First-principles data

GaBAs2 (space group #115), -1% biaxial strain parallel to (001)
functional: DFT (PBEsol)
a-axis length: 3.619 Å
lattice constant c: 5.420 Å
ρ: 5.389 g/cm^3
mean nearest-neighbor separation: 2.203 Å
min. B–1NN distance: 2.139 Å
largest B–ligand distance in the first coordination shell: 2.139 Å

alpha-AlF3 (space group R-3c), -1.5% biaxial strain in the (0001) plane
functional: DFT (PBEsol)
a-axis length: 4.872 Å
lattice constant c: 12.58 Å
ρ: 3.237 g/cm^3
mean nearest-neighbor separation: 1.807 Å
min. Al–1NN distance: 1.807 Å
largest Al–ligand distance in the first coordination shell: 1.807 Å
experiment: unstrained AlF3 (R-3c): a = 4.925, c = 12.448 Å (diffraction), density 3.07 g/cm³ (288 to 298 K)

sodium antimony hexafluoride (space group #225), uniaxially strained by +3% along [111]
functional: DFT (r2SCAN)
a-axis length: 8.288 Å
ρ: 3.023 g/cm^3
mean nearest-neighbor separation: 1.937 Å
experiment: unstrained NaSbF6 (Fm-3m): a = 8.184 Å (powder X-ray diffraction)

In3AlN4 (space group #166)
functional: DFT (r2SCAN)
a-axis length: 3.188 Å
lattice constant c: 31.52 Å
ρ: 7.677 g/cm^3
mean nearest-neighbor separation: 2.237 Å

Al4PAs3 (space group I-42m)
functional: DFT (PBEsol)
a-axis length: 5.628 Å
lattice constant c: 11.25 Å
ρ: 3.388 g/cm^3
mean nearest-neighbor separation: 2.410 Å

rock-salt strontium monosulfide (space group #225), at 4 gigapascals
functional: DFT (PBEsol)
a-axis length: 5.840 Å
ρ: 3.991 g/cm^3
mean nearest-neighbor separation: 2.920 Å
min. Sr–1NN distance: 2.920 Å
largest Sr–ligand distance in the first coordination shell: 2.920 Å
volume change: -6.308 %
experiment: SrS (NaCl type, Fm-3m) at ambient pressure: density 3.7 g/cm³; SrS (rock salt, Fm-3m) at ambient pressure: a = 6.01 Å

ScAlN2 (space group #166), +1.6% biaxial strain parallel to (0001)
functional: DFT (PBEsol)
a-axis length: 3.082 Å
lattice constant c: 14.61 Å
ρ: 4.144 g/cm^3
mean nearest-neighbor separation: 2.132 Å
min. Sc–1NN distance: 2.208 Å
largest Sc–ligand distance in the first coordination shell: 2.208 Å

ZrSiC2 (space group R3m), +0.75% uniaxial strain along [0001]
functional: DFT (PBEsol)
a-axis length: 3.279 Å
lattice constant c: 17.01 Å
ρ: 4.508 g/cm^3
mean nearest-neighbor separation: 1.975 Å
min. C–1NN distance: 1.905 Å
largest C–ligand distance in the first coordination shell: 2.113 Å

matlockite (PbFCl)
functional: DFT (PBEsol)
a-axis length: 4.063 Å
lattice constant c: 7.185 Å
ρ: 7.325 g/cm^3
mean nearest-neighbor separation: 2.699 Å
experiment: a = 4.09, c = 7.21 Å (matlockite), density 7.05 g/cm³ (tetragonal, 298 K)

Sc2InN3 (space group #139), uniaxially strained by +1.2% along [001]
functional: DFT (PBEsol)
a-axis length: 3.187 Å
lattice constant c: 13.83 Å
ρ: 5.835 g/cm^3
mean nearest-neighbor separation: 2.223 Å
min. Sc–1NN distance: 2.208 Å
largest Sc–ligand distance in the first coordination shell: 2.329 Å

B2 RuAl (space group Pm-3m), -1.5% biaxial strain in the (111) plane
functional: DFT (PBEsol)
a-axis length: 2.956 Å
ρ: 8.232 g/cm^3
mean nearest-neighbor separation: 2.546 Å
min. Al–1NN distance: 2.546 Å
largest Al–ligand distance in the first coordination shell: 2.604 Å
εzz (z normal to the (111) plane): 1.044 %
experiment: unstrained RuAl (Pm-3m): a = 2.992 Å (quoted from Fleischer et al.); unstrained RuAl (B2, Pm-3m): density 7.95 g/cm³

TiSiC2 (space group #115)
functional: DFT (PBEsol)
a-axis length: 3.168 Å
lattice constant c: 9.227 Å
ρ: 3.584 g/cm^3
mean nearest-neighbor separation: 1.938 Å
min. Si–1NN distance: 1.898 Å
largest Si–ligand distance in the first coordination shell: 1.920 Å